When Fe6CoGe (R-3m, No. 166) is calculated with r²SCAN, the mean atomic volume is 12 Å³/atom.
We ran r2SCAN+rVV10 on NiO (P63/mmc, No. 194) and found that its mean atomic volume is 9 Å³/atom. As measured, NiO (Fm-3m) has a volume of 9.11 Å³/atom (diffraction).
We ran r2SCAN+rVV10 on PdIn2SiSe6 (P-1, No. 2) and found that its mean atomic volume is 26 Å³/atom.
We ran r2SCAN+rVV10 on BiRh3S6 (C2/m, No. 12) and found that its mean atomic volume is 18 Å³/atom.
When CuWNO6 (P-1, No. 2) is calculated with r2SCAN+rVV10, the mean atomic volume is 11 Å³/atom.
We ran r²SCAN on Fe4NiRh (P4/mmm) and found that its mean atomic volume is 12 Å³/atom.
When LaGaAl (P-6m2, No. 187) is calculated with r²SCAN, the mean atomic volume is 25 Å³/atom.
We ran r2SCAN+rVV10 on IrSb2O5 (Cc, No. 9) and found that its mean atomic volume is 12 Å³/atom.
When Ta4N5 (I4/m, No. 87) is calculated with r²SCAN, the mean atomic volume is 11 Å³/atom.
We ran r2SCAN+U on Ni2InGaO5 (P-1, No. 2) and found that its mean atomic volume is 11 Å³/atom.
When Ir2Si3 (P63/mmc) is calculated with r²SCAN, the mean atomic volume is 15 Å³/atom.
When MnInGaAlO6 (Pna21, No. 33) is calculated with r²SCAN, the mean atomic volume is 11 Å³/atom.
We ran HSE06 on BaV3O8 (P21/m) and found that its mean atomic volume is 14 Å³/atom.
When SrV2O5 (P212121, No. 19) is calculated with r2SCAN+U, the mean atomic volume is 13 Å³/atom.
When Mg4Si2O7(OH)2·H2O (Cm) is calculated with r2SCAN+rVV10, the mean atomic volume is 11 Å³/atom.
When RbAl(SeO4)2 (P-3, No. 147) is calculated with r²SCAN, the mean atomic volume is 15 Å³/atom.
We ran r²SCAN on Th2TcCo3 (R-3m) (no spin) and found that its mean atomic volume is 17 Å³/atom.
When Ag2CuAsO4 (P1, No. 1) is calculated with r²SCAN, the mean atomic volume is 13 Å³/atom.
When CuO (P42/m, No. 84) is calculated with HSE06, the mean atomic volume is 10 Å³/atom. Experimentally, CuO (C2/c) has a volume of 10.13 Å³/atom (diffraction).
We ran r²SCAN on Ba4CuN3 (C2/m, No. 12) and found that its mean atomic volume is 24 Å³/atom.
When Mn2ZrO4 (P4122) is calculated with r2SCAN+U, the mean atomic volume is 13 Å³/atom.
We ran r2SCAN+rVV10 on GaMoTe2 (F-43m, No. 216) and found that its mean atomic volume is 35 Å³/atom.
We ran PBEsol on CoPd5ZnS2 (I-4m2, No. 119) and found that its mean atomic volume is 15 Å³/atom.
We ran r²SCAN on YMn2Co2Ga2Ge2 (I4mm, No. 107) and found that its mean atomic volume is 15 Å³/atom.
When ZrV2O6 (Cm, No. 8) is calculated with r2SCAN+U, the mean atomic volume is 11 Å³/atom.
When CrCu11 (P2/c, No. 13) is calculated with r²SCAN, the mean atomic volume is 12 Å³/atom.
We ran r²SCAN on Y3B2 (Cmmm, No. 65) and found that its mean atomic volume is 21 Å³/atom.
When WFeSi (Ama2, No. 40) is calculated with r²SCAN, the mean atomic volume is 12 Å³/atom.
We ran r2SCAN+rVV10 on Y2ZrGeTe6 (P63/mcm, No. 193) and found that its mean atomic volume is 35 Å³/atom.
We ran r2SCAN+U+rVV10 on Mn3C6N8S3 (P-6, No. 174) and found that its mean atomic volume is 15 Å³/atom.
We ran r²SCAN on AlIr(OH)6 (P21, No. 4) and found that its mean atomic volume is 7 Å³/atom.
We ran r²SCAN on LaPtNbO6 (P312) and found that its mean atomic volume is 14 Å³/atom.